Computed values

Ba₂Pd₆AlB (C2/m), neutral Hᵢ center, 30-atom supercell, elemental reference states by GGA-PBEsol (remark: doubtful: it relaxed to a cell whose proportions differ from the given one's by over 8%) → formation enthalpy -0.10 eV
Sc3HfC2Sb2 (P3m1) by r²SCAN → V/N 17.8 Å3/atom
Ga₅NAs₄ (100) (Imm2), t_film = 5.8 Å by r²SCAN → ionization energy 5.30 eV
BaCuS₂ (P4/mmm) by MN15-L → D(E) averaged from about 0.4 eV below to about 0.4 eV above E_F 0.316 states/eV per atom
BaSr₂Sc₂O₆ (101) (I4/mmm), t_film = 4.0 Å by r2SCAN+D3(BJ)-ATM → ionization energy 4.72 eV
Sc2Rh4ZnSn (R-3m), Al substituting for Zn, 1 in 4 by N12 → D(E) averaged from about 0.4 eV below to about 0.4 eV above E_F 0.437 states/eV per atom
Ta4Pt5Zn (P4/mmm), Pd substituting for Pt (site 1 of 3), 10% Pd by r²SCAN → a-axis lattice constant 2.818 Å, unit cell dimension c 19.82 Å, average distance from the dopant site to its 12 nearest neighbors 2.838 Å, relative change in volume per atom -0.145 %
MgZnIn (112̄0) (P6̄m2), t_film = 9.3 Å by HSE (remark: doubtful) → D(E) averaged from about 0.2 eV below to about 0.2 eV above E_F 0.411 states/eV per atom
Zr₄N₃ (I4/mmm) by GGA-PBEsol → compression modulus 221 GPa
titanite-type CaGe₂O₅ (C2/c), Mg_Ge center (6-fold site), 1 of 8 replaced by r²SCAN → total spin moment per cell 2 Bohr magnetons, largest local spin magnetic moment μ_spin 0.712 Bohr magnetons
CuGaTe₂ (copper gallium ditelluride) (Fdd2) by GGA-PBEsol → directional harmonic mean hole mass ⟨1/m_h*⟩⁻¹ 0.111 mₑ [experiment: CuGaTe2 (I-42d): hole mass 0.65 m_e (powder, doped, 300 K, density-of-states mass from measured Seebeck and Hall data)]
Au₃InSbBi (010) (P2₁/m), t_film = 4.1 Å by AM05 → D(E) averaged from about 0.2 eV below to about 0.2 eV above E_F 0.407 states/eV per atom